Compound, Symmetry, Functional, Result, measured
Hg2ZnGeTe4, "I-42m, #121", DFT-HSE06, calculated E_g^dir 1.65 eV; calculated E_g (with SOC) 0.52 eV, -
ordered Sn0.5Ge0.5Te, "R3m, #160", DFT-HSE06, calculated E_g^dir 0.77 eV; calculated E_g (with SOC) 0.41 eV, -
Be2AuAlTe4, "I-42m, #121", HSE06+D3, calculated E_g^dir 2.53 eV; calculated E_g (with SOC) 1.69 eV; crystal density 6.31 g cm⁻³; energy above the convex hull of competing phases 47 meV/atom, -
TaMoO4, "Pbcn, #60", DFT-HSE06, calculated E_g^dir 2.35 eV; crystal density 8.39 g cm⁻³; energy above the convex hull of competing phases -17 meV/atom, -
B2Te3O12, "R-3m, #166", DFT-HSE06, calculated E_g^dir 3.14 eV; calculated E_g (with SOC) 3.01 eV; crystal density 3.65 g cm⁻³; energy above the convex hull of competing phases 101 meV/atom, -
CuBe2GaS4, I-4, DFT-HSE06, calculated E_g^dir 3.36 eV; crystal density 3.54 g cm⁻³; energy above the convex hull of competing phases 19 meV/atom, -
wolframite-type NiWO4, -, r2SCAN+U, calculated E_g^dir 3.28 eV, "NiWO4 (P2/c): smallest direct gap = 3.0 eV (nanostructure, UV-Vis-NIR absorbance)"
LaIrO3, Pnma, DFT-HSE06, calculated E_g^dir 2.34 eV; calculated E_g (with SOC) 2.19 eV; crystal density 10.01 g cm⁻³; energy above the convex hull of competing phases 27 meV/atom, -
Al2GeSe4, "R-3m, #166", HSE06+D3, calculated E_g^dir 2.11 eV; calculated E_g (with SOC) 1.56 eV; crystal density 4.44 g cm⁻³; energy above the convex hull of competing phases 103 meV/atom, -
SiAs2Se4, "P42/m, #84", DFT-HSE06, calculated E_g^dir 2.56 eV; calculated E_g (with SOC) 2.20 eV, -
AgNiVO4, "Pnma, #62", DFT-HSE06, calculated E_g^dir 3.59 eV; calculated E_g (with SOC) 3.43 eV, -
CuO, "P-1, #2", r2SCAN+U+rVV10, calculated E_g^dir 1.36 eV, -
ordered Ge0.1Si0.9, "I-4, #82", DFT-HSE06, calculated E_g^dir 1.82 eV; calculated E_g (with SOC) 1.09 eV, -
Bi2InTaO7, "Imma, #74", DFT-HSE06, calculated E_g^dir 3.25 eV; calculated E_g (with SOC) 2.84 eV; crystal density 9.10 g cm⁻³; energy above the convex hull of competing phases 62 meV/atom, Bi2InTaO7 (Fd-3m): band gap = 2.81 eV
YMg3N3, "P63/mmc, #194", DFT-HSE06, calculated E_g^dir 3.29 eV; calculated E_g (with SOC) 3.04 eV, -
Ti2IrO6, P42/mnm, DFT-HSE06, calculated E_g^dir 0.93 eV, -
Ge2MoN4, P-6m2, DFT-HSE06, calculated E_g^dir 1.91 eV; calculated E_g (with SOC) 1.19 eV, -
PbMg2SnO6, "R3, #146", DFT-HSE06, calculated E_g^dir 3.38 eV; calculated E_g (with SOC) 3.24 eV; crystal density 6.71 g cm⁻³; energy above the convex hull of competing phases 21 meV/atom, -
beta-HgCrO4, -, DFT-r2SCAN, calculated E_g^dir 1.75 eV, -
Zn3Rh2TiO8, "C2/m, #12", DFT-HSE06, calculated E_g^dir 2.90 eV; calculated E_g (with SOC) 2.91 eV, -
BaY2O4, "Pnma, #62", DFT-HSE06, calculated E_g^dir 4.86 eV; calculated E_g (with SOC) 4.85 eV; crystal density 5.81 g cm⁻³; energy above the convex hull of competing phases -19 meV/atom, -
NaSr3SnSe3, I-43m, DFT-HSE06, calculated E_g^dir 2.15 eV; calculated E_g (with SOC) 1.97 eV, -
SnTa2O6, "P-1, #2", DFT-HSE06, calculated E_g^dir 3.82 eV, -
NaAg2AlF6, "P21/c, #14", DFT-HSE06, calculated E_g^dir 4.47 eV; calculated E_g (with SOC) 4.32 eV, -